DFT results

* orthorhombic ordered In0.75Al0.25As (Pmm2): PET-OMAD-S+D3(BJ) (machine-learned potential) V/N 26.0 Å³ per atom
* MgZnO2 (R-3m), +4.5% uniaxial strain along [0001]: GGA-PBE V/N 10.2 Å³ per atom
* Ti2IrCo2Al (Amm2): PET-OMat-S (machine-learned potential) V/N 13.6 Å³ per atom
* hexagonal indium bismuthide (InBi) (P6_3mc): MACE-MPA-0 (machine-learned potential) V/N 39.3 Å³ per atom [measured: InBi (P4/nmm): volume = 29.88 Å³/atom (diffraction)]
* trigonal SnGe11 (P3m1): GGA-PBEsol V/N 23.8 Å³ per atom
* cubic Zr3SiO8 (P-43m): rigid-ion Morse (force field) V/N 10.8 Å³ per atom
* Sn2ZrHfO6 (P4/mmm): MACE-MPA-0 (machine-learned potential) V/N 14.5 Å³ per atom
* orthorhombic ordered FeSn0.25Ge1.75 (Amm2): SevenNet-l3i5 (machine-learned potential) V/N 15.1 Å³ per atom
* tetragonal Pb4SnSe5 (I4/mmm), biaxial ε_∥ = +1.5%, (001) plane: GGA-PBEsol V/N 28.8 Å³ per atom
* B2 PdBe (Pm-3m): GGA-PBE V/N 11.4 Å³ per atom [measured: volume = 11.13 Å³/atom (diffraction)]
* Ga5P3As2 (I-4m2): GFN1-xTB (tight binding) V/N 23.1 Å³ per atom
* ZnSnO2 (Imma): SevenNet-0+D3(BJ) (machine-learned potential) V/N 16.0 Å³ per atom